DFT results

Mg3PbSe4 (Pmmm) | DFT-HSE06 | calculated direct band gap: 1.971 eV | m_h* (harmonic average over directions): 0.269 m_0
LaLiOSe (P4/nmm, No. 129) | vdW-DF-C09 | calculated direct band gap: 2.896 eV
sodium thioarsenate (I-43m, No. 217) | r2SCAN-L | calculated direct band gap: 1.789 eV
Na2YBiTe4 (P2/m) | evGW@r2SCAN | calculated direct band gap: 2.431 eV
ordered Mg0.2Zn0.8S0.2Se0.8 (R3m, No. 160), 1.5 GPa | PBEsol+U | calculated direct band gap: 1.662 eV
Rb2KTlI4 (P2/m) | LMBJ | calculated direct band gap: 4.624 eV
lanthanum vanadate (P2/c, No. 13), at the lattice parameters of LaTaO4 | DFT-HSE06 | calculated direct band gap: 3.566 eV
MoZrSnSe6 (R3, No. 146) | DFT-HSE06 | calculated direct band gap: 0.334 eV
GeO2 (Pbca) | HSE12 | calculated direct band gap: 4.766 eV [expt.: GeO2 (rutile, P42/mnm): band gap = 4.68 eV (10 K, optical absorption)]
ordered In0.2Al0.8P (R3m, No. 160), ε_biax = +1% in the (0001) plane | WC | calculated direct band gap: 1.857 eV
CsPbCO3F (P-6m2), +1% biaxial strain in the (0001) plane | SCAN | calculated direct band gap: 3.998 eV
ordered LiCl0.75Br0.25 (Pm-3m, No. 221), ε_biax = +2.4% in the (001) plane | DFT-HSE06 | calculated direct band gap: 7.092 eV | energy relative to the unstrained structure: 3.185 meV atom⁻¹ | direction-averaged in-plane stress σ_ip (positive for tension): 1.127 GPa
ScGaAlN3 (Imm2, No. 44), ε_biax = -3% in the (001) plane, all other strains zero | B1WC | calculated direct band gap: 2.961 eV
scandium niobate (C2/c, No. 15) | RS-DDH | calculated direct band gap: 5.358 eV [expt.: ScNbO4 (P2/c): optical gap = 4.8 eV (from a fit with excitons, not a Tauc plot, at room temperature, by diffuse reflectance, on a powder)]
α-strontium metasilicate (C2/c, No. 15) | vdW-DF-C09 | calculated direct band gap: 4.729 eV
Mg2CdZn3Te6 (P3m1, No. 156) | DFT-r2SCAN | calculated direct band gap: 1.676 eV